First-principles data

In<sub>2</sub>MnFeO<sub>6</sub> (space group P-6m2, #187) / LDA+U (remark: not the ground state) / mean density of states in a window of roughly ±0.4 eV centred on E<sub>F</sub>: 0.068 states/eV per atom / spin polarization ratio near the Fermi energy: -22.79 % / highest spin moment of any atom: 4.087 μB
SnIrO4 (space group I41md), neutral O interstitial, 24-atom cell / PBEsol / mean density of states in a window of roughly ±0.4 eV centred on E<sub>F</sub>: 0.383 states/eV per atom
AlGa3As4 (space group Pm-3m) / PBE (remark: doubtful) / mean density of states in a window of roughly ±0.4 eV centred on E<sub>F</sub>: 0.495 states/eV per atom
Mo, thin film exposing the (110) face, about 9 Å thick, with W for the outermost Mo / PBE / mean nearest-neighbour (NN) spacing: 2.685 angstrom / thickness t measured between outermost atomic centres: 6.585 angstrom / nearest-neighbour distance from a substitution site to the rest of the slab: 2.685 angstrom
TiCuSb (space group P6<sub>3</sub>/mmc, #194), Zr dopant on a Ti site, 1 in 12 / PBE / lattice constant a: 4.530 angstrom / c lattice constant: 5.825 angstrom / average bond length at the dopant site (14 nearest neighbors): 3.016 angstrom / volume change per atom: 0.990 %
Al<sub>3</sub>P<sub>2</sub>As (space group Cm, #8), S dopant on a P site (site 2 of 4), 12.5% S / PBE / calculated widest band gap in the vicinity of the Fermi level: 1.299 eV / calculated occupied-unoccupied gap: 0.000 eV
WMoS3Se (space group P3m1), neutral W-on-S antisite (site 2 of 3), 24-atom cell / PBE0 (remark: doubtful) / total magnetic moment per cell: 0.500 μB / highest spin moment of any atom: 0.659 μB
BiSbSe3 (space group Pnma) / optB86b-vdW (remark: doubtful: it includes the strain energy of another functional's geometry) / enthalpy of formation: -0.31 eV atom⁻¹
ordered Mg<sub>0.375</sub>Zn<sub>0.625</sub>O (space group Pm, #6), Y dopant on a Mg site (site 2 of 3), 1 in 6 / PBEsol / substitution energy: -0.71 eV
AlCu (space group P6<sub>3</sub>/mmc, #194) / PBEsol / lattice constant a: 2.750 angstrom / c lattice constant: 8.089 angstrom
InBP<sub>2</sub>(11-20) (space group R3m, #160), 3.6 Å film / optB86b-vdW / valence band maximum below the vacuum level: 5.47 eV
BaTl<sub>2</sub> (space group P6<sub>3</sub>/mmc, #194) / PBEsol (remark: doubtful) / mean density of states in a window of roughly ±0.2 eV centred on E<sub>F</sub>: 0.182 states/eV per atom
AgInTe<sub>2</sub>(11-20) (space group R-3m, #166), 6.3 Å film / r2SCAN / mean density of states in a window of roughly ±0.2 eV centred on E<sub>F</sub>: 0.477 states/eV per atom
ordered ScAl<sub>0.5</sub>In<sub>0.5</sub>O<sub>3</sub> (space group R3, #146) / MACE-MPA-0 (machine-learned potential) / aggregate shear-wave velocity V<sub>S</sub>: 4.193 km/s / Debye temperature Θ<sub>D</sub> from the average sound velocity: 619.1 K
ordered In<sub>0.75</sub>Ga<sub>0.25</sub>Sb<sub>0.5</sub>P<sub>0.5</sub> (space group Cmm2, #35) / PBEsol+D3(BJ)+SOC (remark: doubtful: it includes the strain energy of another functional's geometry) / enthalpy of formation: -0.04 eV atom⁻¹
rosiaite-type SrSb<sub>2</sub>O<sub>6</sub>, neutral Sr self-interstitial, 27-atom cell / PW91 / calculated widest band gap in the vicinity of the Fermi level: 1.649 eV / calculated occupied-unoccupied gap: 1.132 eV; vs experiment: undoped SrSb2O6 (P-31m): band gap 5.0 eV (powder, optical)
GeSi7 (space group C2/m) / r2SCAN / lattice constant a: 25.33 angstrom / lattice parameter b: 3.866 angstrom / c lattice constant: 6.691 angstrom / crystal density: 2.739 g/cm³ / mean nearest-neighbour (NN) spacing: 2.357 angstrom / conventional unit cell angle β: 95.03 degrees
ordered Sn<sub>0.5</sub>Si<sub>0.5</sub>O<sub>2</sub>(110) (space group I4<sub>1</sub>/amd, #141), 9.3 Å film / PBE / electron affinity χ: 6.16 eV
1T-TiSe2 (space group P-3m1) / rev-vdW-DF2 / mean density of states in a window of roughly ±0.2 eV centred on E<sub>F</sub>: 0.313 states/eV per atom / mean carrier speed at the Fermi energy: 3.843 10⁵ m/s
Fe3Ni5 (space group Amm2) / PBEsol / net magnetic moment μ: 1.33 μ_B/atom
FeO(101) (space group P4<sub>2</sub>/mmc, #131), 7.3 Å film / PBEsol (remark: not the ground state) / E<sub>vac</sub> − E<sub>F</sub>: 4.77 eV; vs experiment: FeO (NaCl type, Fm-3m): work function 3.85 eV
S (space group P3221), As substituting for S, 1 in 27 / PBE / total magnetic moment per cell: 1 μB / highest spin moment of any atom: 0.281 μB
TiNiSi<sub>2</sub>(100) (space group Pmmn, #59), 5.8 Å film / PBEsol / mean nearest-neighbour (NN) spacing: 2.332 angstrom / separation of the film's two opposite outermost atomic planes: 4.188 angstrom / shortest interatomic distance: 2.246 angstrom
ordered Ga<sub>0.5</sub>Al<sub>0.5</sub>Se<sub>0.75</sub>S<sub>0.25</sub> (space group P3m1, #156) / PET-OMat-S+D3(BJ) (machine-learned potential) / enthalpy of formation: -0.66 eV atom⁻¹